First-principles data

Rb2GeClBr3 (Immm), (100) surface, 5.2 Å film
functional: r2SCAN
calculated lowest direct bandgap: 2.324 eV

In4HgSe3 (Pmn21)
functional: r²SCAN+D4
calculated band gap Eg: 0.00 eV

Ga4TeS3 (Cm), Se substituting for Te, 1 in 4
functional: r²SCAN+D3(BJ)
calculated maximum gap around the Fermi energy: 1.646 eV
calculated HOMO-LUMO energy gap ΔEHL: 1.646 eV

Au1 C2 S1 V4 (P-6m2)
functional: SevenNet-0 (machine-learned potential)
single-crystal elastic constant C44: 69.05 GPa
Hill-averaged Poisson ratio: 0.360
polycrystalline longitudinal elastic wave velocity vl: 5.880 km/s
polycrystalline transverse sound velocity: 2.748 km/s
θD from elastic constants: 402.2 K

Ge2 Pd2 Th1 (I4/mmm), (100) surface, 4.3 Å film
functional: r2SCAN
E_surf: 1.39 J/m²

Ag1 C2 Nb4 Sn1 (P-6m2), neutral V_{Ag}, 32-atom cell, from the pure elements
functional: r²SCAN+D3(BJ)
energy of formation: 1.89 eV

Ga1 Mo1 O4 (I41md), neutral H_{i}, 36-atom cell
functional: vdW-DF2
calculated maximum gap around the Fermi energy: 0.545 eV
calculated HOMO-LUMO energy gap ΔEHL: 0.000 eV

Hf1 In3 Pd12 (P4/mmm), Ag_{Pd} (site 2 of 5), 1 in 24
functional: PET-OMAD-S (machine-learned potential)
ΔE_sub: 0.27 eV

Ag1 Ba2 O4 (I4/mmm), (100) surface, 10.3 Å film
functional: HSE06
remark: doubtful: it includes the strain energy of another functional's geometry
E_surf: 0.79 J/m²

CdHg3ZnS5 (Cm)
functional: HSE06
calculated maximum gap around the Fermi energy: 0.928 eV
calculated HOMO-LUMO energy gap ΔEHL: 0.928 eV

Cr7 Nb6 (R-3m), (10-11) surface, 8.3 Å film
functional: HISS
calculated band gap Eg: 0.00 eV

N3 Nb1 Ta2 (Amm2), neutral Ta_{Nb}, 30-atom cell, from the pure elements
functional: MACE-MPA-0 (machine-learned potential)
energy of formation: -0.06 eV

IrGe2 (Fm-3m), Sb substituting for Ge, 1 in 16
functional: r2SCAN
ΔE_sub: 0.20 eV

MnCoPd3Ni3 (P4mm), Mg substituting for Mn, 1 in 4
functional: PBEsol+DMFT
highest long-lived on-site d-electron moment in the paramagnetic (PM) phase: 3.748 Bohr magnetons
maximum equal-time d-shell moment: 3.876 Bohr magnetons

chalcopyrite CuGaSe2 (I-42d), Au substituting for Cu, 1 in 10
functional: r²SCAN+rVV10
remark: doubtful: it includes the strain energy of another functional's geometry
ΔE_sub: 0.92 eV

Co1 Pt8 (I4/mmm), (110) surface, 11.7 Å film
functional: CHGNet 0.3.0 (machine-learned potential)
E_surf: 1.20 J/m²

ordered In0.25Ga0.75Se, Ge_{Ga} (site 3 of 3) in a sheet, 1 in 12
functional: PBEsol
electron work function: 4.29 eV

Pb4S2SeTe (P4mm), Sb substituting for Te, 1 in 4
functional: PBEsol
calculated HOMO-LUMO energy gap ΔEHL: 0.000 eV

NiNbO4 (I41md), (110) surface, 9.3 Å film
functional: r2SCAN
ionisation energy: 7.50 eV

Ag1 Hf2 Pd3 (P4mm), neutral C_{i}, 24-atom cell, from the pure elements
functional: LDA
remark: doubtful: it includes the strain energy of another functional's geometry
energy of formation: 0.90 eV

Ca1 Ni1 Rh1 Si2 (I-4m2), (100) surface, 7.9 Å film
functional: HSE06
calculated band gap Eg: 0.00 eV

PbSnO3 (C2/m), (110) surface, 12.7 Å film
functional: HSE06
calculated lowest direct bandgap: 3.254 eV
experiment: bulk PbSnO3 (Fd-3m): band gap 2.8 eV (powder, UV-vis diffuse reflectance)

ordered Mg0.5Zn0.5LaSn (Immm)
functional: HSE06
compression modulus: 55 GPa

N1 Sc2 Sn1 (P63/mmc), (10-10) surface, 14.1 Å film
functional: r²SCAN+SOC
remark: doubtful: the cell's symmetry or starting geometry may have kept it from a lower structure
E_surf: 1.85 J/m²

P1 Sb5 Y6 (C2/m)
functional: TM
electronic DOS in a window of about ±0.4 eV centered on the Fermi energy: 0.165 states/eV per atom

ordered In0.75Ga0.25P0.25Sb0.75 (R3m), neutral V_{Sb} (next to 4 In), 32-atom cell
functional: r2SCAN
average outward relaxation of the first-neighbor shell around the defect: -0.282 Å
maximum host-atom displacement Δr_max: 0.903 Å

Ca1 I6 Sr2, neutral V_{I} (next to 3 Sr) in a sheet, 45-atom cell
functional: PBEsol
net spin magnetisation per cell: 1 Bohr magnetons
highest spin magnetic moment among all atomic sites: 0.072 Bohr magnetons

I3 Y2 (C2/m), Ti_{Y} (9-fold site), 1 in 12
functional: r²SCAN+D3(BJ)
lattice constant a: 18.70 Å
b: 4.041 Å
lattice constant c: 10.89 Å
⟨dNN⟩ (dopant site, 9-fold coordination): 3.297 Å
ΔV/V (per-atom volumes): -1.136 %

Ga3 Pt5 (Pbam)
functional: r²SCAN+rVV10
electronic DOS in a window of about ±0.4 eV centered on the Fermi energy: 0.280 states/eV per atom

Al4 Ba1 Pt4 (I4/m)
functional: HSE06
electronic DOS in a window of about ±0.2 eV centered on the Fermi energy: 0.287 states/eV per atom

ordered Mg0.5Zn0.5Al2O4 (Amm2)
functional: HSE06+BSE
Eb^exc of the direct-exciton ground state: 0.634 eV
energy of the lowest optically active exciton: 5.547 eV
BSE refractive index at 589 nm: 1.854

In1 Pt2 U2 (P42/mnm), (100) surface, 14.8 Å film
functional: LDA
remark: doubtful: it includes the strain energy of another functional's geometry
E_surf: 1.83 J/m²